First-principles data

Na4WO5 (space group P-1, #2)
functional: r²SCAN
ΔEf: -2.17 eV atom⁻¹

NdVGe3 (space group P63/mmc, #194)
functional: r²SCAN
ΔEf: -0.57 eV atom⁻¹

Hg4Zn8O11(OH) (space group P1, #1), NM calculation
functional: r²SCAN
ΔEf: -1.11 eV atom⁻¹

BaYb2CoO5 (space group Pnma, #62)
functional: r2SCAN+U
ΔEf: -2.92 eV atom⁻¹

BaSrMgWO6 (space group P4/nmm, #129)
functional: HSE06
ΔEf: -2.79 eV atom⁻¹

In2S3 (space group R-3c)
functional: r²SCAN
ΔEf: -0.75 eV atom⁻¹
experiment: In2S3 (SOL-A): formation enthalpy = -85 kcal/mol (298 K)

ordered BaZn2Sn0.5Si1.5 (space group P4mm, #99)
functional: r²SCAN
ΔEf: -0.36 eV atom⁻¹

Cs3Fe2Cl9 (space group P-3m1, #164)
functional: r2SCAN+U+rVV10
ΔEf: -1.67 eV atom⁻¹

Ag2CdO4 (space group I41/a, #88)
functional: r²SCAN
ΔEf: -0.47 eV atom⁻¹

C49 HfSi2, NM calculation
functional: r²SCAN
ΔEf: -0.56 eV atom⁻¹

ordered Hg0.25Zn0.75O (space group Pmn21, #31)
functional: HSE06
ΔEf: -1.17 eV atom⁻¹

ZrMoN (space group P4/nmm, #129)
functional: r²SCAN
ΔEf: -1.28 eV atom⁻¹

Li2C2 (space group Immm, #71)
functional: HSE06
ΔEf: -0.01 eV atom⁻¹
experiment: formation enthalpy = -59.4 kJ/mol (give or take 0.022, at 298 K, from the heat of hydrolysis)

LuMg4Ga2 (space group Cmmm)
functional: r²SCAN
ΔEf: -0.23 eV atom⁻¹

K3SiO3(NH2) (space group P-1, #2)
functional: r²SCAN
ΔEf: -1.71 eV atom⁻¹

TaMo (space group Cmmm, #65)
functional: r²SCAN
ΔEf: -0.10 eV atom⁻¹